[PBEsol+D3(BJ)] Hg3MgGe2Se8 in C2: volume = 25.0 Å³ per atom
[MACE-MPA-0 (machine-learned potential)] Ni4TiAs2 in P42/mnm, uniaxially strained by +3% along [110]: volume = 13.3 Å³ per atom
[PET-OMat-S (machine-learned potential)] Pt3CoGeSi3 in Pm: volume = 14.8 Å³ per atom
[GGA-PBEsol] TaNbP2 in Pmm2: volume = 15.5 Å³ per atom
[PBE+D3(BJ)] ZnSn2CaO4 in P4mm: volume = 15.1 Å³ per atom
[GGA-PBE] TaLi2SbO6 in P4/m: volume = 11.6 Å³ per atom
[rev-vdW-DF2] PbSi2C2Sn in P3m1: volume = 16.7 Å³ per atom
[PET-OMAD-S+D3(BJ) (machine-learned potential)] InGaSeTe in Cm, +1.5% biaxial strain in the (100) plane: volume = 28.1 Å³ per atom
[PET-OMat-S (machine-learned potential)] BaCu3Ga4 in P4/mmm, +1% biaxial strain in the (001) plane: volume = 19.5 Å³ per atom
[GGA-PBEsol] L11 CuNi, +2% equibiaxial strain in (0001): volume = 11.1 Å³ per atom
[PET-OMat-S (machine-learned potential)] Mo5TaN6 in C2/m, 6 GPa: volume = 10.0 Å³ per atom
[PET-OMAD-S (machine-learned potential)] Ga2InP3 in P3m1, +1.5% equibiaxial strain in (0001): volume = 22.3 Å³ per atom
[MACE-MPA-0 (machine-learned potential)] B2 MgLu: volume = 26.0 Å³ per atom; vs experiment: volume 25.33 Å³/atom (diffraction)
[LDA] indium(I) iodide (InI) in Pm-3m: volume = 32.7 Å³ per atom; vs experiment: InI (Cmcm): volume 37.35 Å³/atom (diffraction)
[r²SCAN] Au2P3 in C2/m, uniaxially strained by +1.5% along [001]: volume = 19.3 Å³ per atom; vs experiment: unstrained Au2P3 (C2/m): volume 18.77 Å³/atom (diffraction)
[SevenNet-l3i5 (machine-learned potential)] polar orthorhombic hafnia in Pca21: volume = 11.3 Å³ per atom; vs experiment: HfO2 (P21/c): volume 11.53 Å³/atom (diffraction)
[LDA] GeSSe in P3m1: volume = 20.0 Å³ per atom
[LDA] AlTiHf3Si3 in Pm: volume = 16.3 Å³ per atom
[rev-vdW-DF2] Ge2Ga2Te5 in P-3m1: volume = 26.9 Å³ per atom
[GGA-PBEsol] Si2GeSn in P-4m2, +0.5% equibiaxial strain in (110): volume = 24.2 Å³ per atom
[r²SCAN] ZrHf3O8 in Cmmm, 7.5 GPa: volume = 10.4 Å³ per atom
[PET-OMat-S (machine-learned potential)] InAl in P4/mmm (remark: doubtful: it relaxed to a cell whose proportions differ from the given one's by over 8%): volume = 22.1 Å³ per atom
[MACE-MPA-0 (machine-learned potential)] Ge7Se6Te in C2/m: volume = 23.3 Å³ per atom
[AM05] zinc-blende CdTe in F-43m: volume = 35.2 Å³ per atom; vs experiment: volume 34.01 Å³/atom (diffraction)